Benchmark for MnP (Pnma)

Formation energy: experiment: -23 kcal/mol, or -0.499 eV/atom (formation enthalpy, 298 K); -27 kcal/mol, or -0.585 eV/atom (formation enthalpy, 298 K); -103.9 kJ/mol, or -0.5384 eV/atom (formation enthalpy, powder) | calculated: r2SCAN -0.55 eV/atom; PBEsol -0.741 eV/atom; SevenNet-l3i5 (machine-learned potential) -0.655 eV/atom; PET-OMat-S (machine-learned potential) -0.663 eV/atom; LDA -0.757 eV/atom; SevenNet-0 (machine-learned potential) -0.632 eV/atom
Net moment: experiment: 0.6 μB (saturation moment per atom, B31, 2S per Mn from saturation magnetization); 0.65 μB (saturation moment per atom, MnP type, saturation magnetisation); 0.645 μB (saturation moment per atom, 0 K) | calculated: PBEsol 0.619 μB/atom; WC 0.642 μB/atom; revPBE 0.736 μB/atom; PBE 0.683 μB/atom; r2SCAN 0.756 μB/atom; LDA 0.59 μB/atom; RPBE 0.665 μB/atom
Bulk modulus: experiment: 116 GPa (MnP-type orthorhombic, high-pressure diffraction) | calculated: PBEsol 210 GPa